α-GeTe (space group R3m)
functional: r²SCAN+rVV10
volume: 27.2 Å³/atom
experiment: GeTe (Fm-3m): volume = 27.27 Å³/atom (diffraction)

Fe2OF4 (space group P2_1/c)
functional: r²SCAN+U
volume: 11.8 Å³/atom

CaCdAlAsS2 (space group R3m)
functional: r²SCAN+rVV10
volume: 23.6 Å³/atom

Ca2MoCu (space group Pmma)
functional: DFT (r2SCAN)
volume: 27.3 Å³/atom

Sn3Sb2Se3 (space group Pm-3m)
functional: r²SCAN+rVV10
volume: 27.0 Å³/atom

BaIn2Se4 (space group Pnma)
functional: DFT (r2SCAN)
volume: 27.2 Å³/atom

Al(N3)3 (space group R-3m)
functional: DFT (r2SCAN)
volume: 31.1 Å³/atom

Nb12CrGa5C6 (space group P-62m)
functional: DFT (r2SCAN)
volume: 14.5 Å³/atom

CsBiOF4 (space group Pmma)
functional: DFT (r2SCAN)
volume: 20.0 Å³/atom

Sn2SiTe6 (space group Cm)
functional: r²SCAN+rVV10
volume: 32.0 Å³/atom

Fe3SnSi (space group Cm)
functional: DFT (r2SCAN)
volume: 16.1 Å³/atom

ScSb3S6 (space group C2/m)
functional: r²SCAN+rVV10
volume: 23.9 Å³/atom